Simulation summary

We ran DFT-LDA on ZrN (zirconium nitride) (P63/mmc) and found that its wavenumber of the lowest-lying optical phonon at the Brillouin zone centre (negative if imaginary) is 128.3 cm-1.
When Y2MnCoO6 (P-6m2) (+2% equibiaxial strain in (11-20)) is calculated with DFT (PBEsol) (remark: not the ground state), the mean density of states in a window of roughly ±0.2 eV centred on E_F is 0.421 states/eV per atom, the degree of spin polarisation around E_F is -68.80 %, the max. atomic spin moment m_s is 3.042 μB, the E_strain is 7.690 meV/atom and the mean biaxial stress (tension positive) is 5.134 GPa.
We ran PBE+D3(BJ) on NbPBr (P-6m2) (+1.5% (0001) biaxial strain, out-of-plane dimension fixed) and found that its average nearest-neighbor distance is 2.587 angstrom, its shortest P–X distance (X in the first shell) is 2.509 angstrom and its largest P–ligand distance in the first coordination shell is 2.509 angstrom.
When TiTaAlC (P-3m1) is calculated with DFT (PBEsol), the calculated E_gap is 0.00 eV.
We ran DFT-LDA on BaZrGe2 (Pmn21) and found that its mean density of states in a window of roughly ±0.2 eV centred on E_F is 0.613 states/eV per atom.
When Sn2TiGeS4Se4 (C2) is calculated with PBEsol0, the calculated E_gap is 2.68 eV.
When rutile SnO2 (P42/mnm) (+2% uniaxial strain along [100]) is calculated with DFT-LDA, the calculated E_gap is 0.81 eV. Experimentally, SnO2 (P42/mnm) has a band gap of 3.6 eV (n-type).
When TiPtRu2Si4 (Pm) (at 10 GPa) is calculated with DFT-LDA, the unit cell dimension a is 5.579 angstrom, the lattice parameter b is 2.976 angstrom, the c lattice constant is 6.424 angstrom, the volumetric mass density is 8.680 g/cm3, the average nearest-neighbor distance is 2.382 angstrom and the average of the 12 shortest interatomic distances from the Ru site is 2.687 angstrom.
We ran PET-OMAD-S (machine-learned potential) on YGa2AlN4 (Pm) (+1.6% equibiaxial strain in (001)) and found that its E_strain is 4.849 meV/atom and its mean biaxial stress (tension positive) is 3.750 GPa.
When rock-salt scandium nitride (Fm-3m) is calculated with DFT (PBE), the V/N is 11.5 Å³/atom. Experimentally, it has a volume of 11.46 Å³/atom (diffraction).
We ran DFT (PBE) on Pr5Fe2In4 (Pbam) and found that its V/N is 26.4 Å³/atom.
When YAlN2 (C2/m) is calculated with r2SCAN meta-GGA (remark: doubtful), the harmonic mean of the directional hole effective masses is 0.691 m_0.